Calculated properties

Formula; Symmetry; Case; Functional; Remark; Calculated direct gap Eg,dir [eV]; expt.
HgCdSeTe(11-20); R3m; 8.9 Å film; HSE06; -; 1.595; -
BeO; F-43m; (110) surface, 8.1 Å film; LDA; -; 5.820; bulk BeO (P63mc): band gap 10.6 eV
MgCdZn3Te5; -; (010) film, about 9 Å thick (on the ordered crystal's own axes); HISS; -; 3.103; -
SnZrS4; Pmc21; atomically thin sheet, 2 layers; HISS; -; 2.254; -
CdK2CsF5; Immm; -; vdW-DF3-opt2; -; 4.390; -
tetragonal potassium borohydride(001); -; 9.8 Å film; HISS; -; 7.512; -
ZnMgO2(100); P-4m2; 11.3 Å film; HISS; -; 4.402; ZnMgO2 (alloy, P63mc): band gap 4.5 eV (film)
InHg2AgS4(010); Cm; 4.1 Å film; HSE06; -; 2.876; -
cesium magnesium bromide(10-10); P63/mmc; 6.5 Å film; GW (G0W0 from r²SCAN); doubtful; 7.372; -
TaBa2RbO5(100); Immm; 6.1 Å film; HSE03; -; 2.882; -
SbSeCl; C2/m; atomically thin sheet, 1 layer; rVV10; -; 1.334; -
Al2B4N5P; R3; sheet, 1 layer; rev-vdW-DF2; -; 1.684; -